Q: What does SevenNet-l3i5 (machine-learned potential) give for LiSbSeTe (space group #156)?
A: The B0 is 27 GPa.

Task: estimate the DFT-PBEsol result for LuInGa2O6 (space group #164).
Answer: B0 187 GPa

Task: estimate the MACE-MPA-0 (machine-learned potential) result for MoZrN2 (space group #187) (remark: doubtful: it relaxed to a cell whose proportions differ from the given one's by over 8%).
Answer: B0 222 GPa

Q: What does PET-OMAD-S (machine-learned potential) give for ordered Ta0.5Nb0.5P (space group #5)?
A: The B0 is 189 GPa.

Q: What does PET-OMat-S (machine-learned potential) give for Cu11Ni (space group #187)?
A: The B0 is 148 GPa.

Task: estimate the RPBE result for PtPdBr8 (space group #44).
Answer: B0 15 GPa

Q: What does Stillinger-Weber (force field) give for ordered CdS0.2Se0.8 (space group #160)?
A: The B0 is 55 GPa.

Task: estimate the PET-OMat-S (machine-learned potential) result for silver gallium telluride (AgGaTe2) (space group #122).
Answer: B0 40 GPa
In the lab, AgGaTe2 (I-42d) shows a bulk modulus of 41.21 GPa (powder).

Task: estimate the MACE-MPA-0 (machine-learned potential) result for HgCd2S2Se (space group #156).
Answer: B0 46 GPa

Task: estimate the GFN1-xTB (tight binding) result for NiAs-type aluminum phosphide.
Answer: B0 85 GPa
As measured, AlP (F-43m) has a bulk modulus of 95 GPa.

Task: estimate the MACE-MPA-0 (machine-learned potential) result for Hf2VRh (space group #141).
Answer: B0 134 GPa

Q: What does optB88-vdW give for face-centered cubic cobalt?
A: The B0 is 217 GPa.
As measured, it has a bulk modulus of 182 GPa (300 K).

Q: What does PBEsol+U give for Ba2TiZrO6 (space group #123)?
A: The B0 is 168 GPa.

Task: estimate the DFT-PBEsol result for SnZnTe2 (space group #166).
Answer: B0 54 GPa

Task: estimate the GFN1-xTB (tight binding) result for Ti5CN4 (space group C2/m).
Answer: B0 240 GPa

Q: What does SevenNet-l3i5 (machine-learned potential) give for ordered ZnSe0.25Te0.75 (space group #156)?
A: The B0 is 46 GPa.

Q: What does DFT-PBEsol give for TaW7 (space group #65)?
A: The B0 is 308 GPa.

Q: What does MACE-MPA-0 (machine-learned potential) give for ZrTiV2O8 (space group #8)?
A: The B0 is 139 GPa.

Q: What does DFT-PBEsol give for cubic perovskite YAlO3 (space group Pm-3m)?
A: The B0 is 215 GPa.
In experiments on YAlO3 (Pnma), the bulk modulus is 192 GPa (isothermal equation of state from diffraction to 8.8 GPa).

Q: What does CHGNet 0.3.0 (machine-learned potential) give for delta-tungsten carbide?
A: The B0 is 225 GPa.
When it is measured, the bulk modulus is 397 GPa (powder, synchrotron XRD in a diamond anvil cell).

Q: What does PET-OMat-S (machine-learned potential) give for Y6GaAlC2 (space group #123)?
A: The B0 is 77 GPa.

Task: estimate the DFT-r2SCAN result for gold (Au).
Answer: B0 155 GPa
Experiment gives Au (Fm-3m) a bulk modulus of 167 GPa (fcc, ultrasonic).

Task: estimate the PET-OMAD-S (machine-learned potential) result for Hf4Zr3N7 (space group R-3m).
Answer: B0 254 GPa

Q: What does SevenNet-0 (machine-learned potential) give for Ag2ClBr (space group R-3m)?
A: The B0 is 42 GPa.